compound & symmetry & measured & theory & result \\
\hline
rhombohedral CrS$_2$H & R3m & - & HSE06 & computed bandgap 2.6 eV \\
monoclinic VTlTeO$_5$ & Cc & VTlTeO5 (Pna21): density 6.103 g/cm³ (single crystal, calculated from X-ray cell, X-ray diffraction) & r2SCAN+rVV10 & mass density 6.29 g/cm^3; ΔE vs. competing phases 34 meV/atom; E$_{coh}$ per atom 4.73 eV atom⁻¹ \\
orthorhombic lithium tetrafluoroborate (LiBF$_4$) & C222$_1$ & LiBF4 (orthorhombic): density 1.967 g/cm³ & r²SCAN & mass density 2.00 g/cm^3; E$_{coh}$ per atom 5.05 eV atom⁻¹ \\
Mg(OH)F & Pmn21 & - & HSE06 & total magnetic moment per atom 0.0 μ_B/atom \\
BaAu2Bi2 & P21/m & - & PBE & spin polarization P of the electric current (P < 0 for minority spin) 0.0 %; intermediate-to-minimum plasma frequency ratio 2.5 \\
hexagonal AuScSi & P$\bar{6}$m2 & volume 17.42 Å³/atom (diffraction) & r²SCAN & cell volume per atom 18 Å³ per atom \\
cubic Li$_4$BH$_{10}$N$_3$ & I2$_1$3 & - & r²SCAN & E$_f$ -0.5 eV atom⁻¹ \\
orthorhombic CaNaIBr$_2$ & Cmcm & - & r2SCAN+rVV10 & total magnetic moment per atom 0.0 μ_B/atom \\